Hf2ZrGeO8 (space group P2/m) was studied in r2SCAN, where its shortest Zr–neighbor distance in the first coordination shell equals 2.080 angstrom and its first-shell Zr bond distance (max.) equals 2.119 angstrom.
Within LDA, Al4P3As (space group Amm2) is found to have a directionally averaged hole effective mass (harmonic mean) of 0.307 mₑ, a modulus of rigidity (Hill average) of 45.40 GPa and a VRH-averaged elastic modulus E of 115.8 GPa.
wurtzite indium monophosphide (+4.5% uniaxial strain along [0001]) was studied in r2SCAN, where its mean atomic volume equals 26 Å³ per atom. Measurements on unstrained InP (F-43m) find a volume of 25.41 Å³/atom (diffraction).
Within PBE+D3(BJ), Rb5AgTe3 (space group P-62m) is found to have a calculated bandgap of 1.1 eV.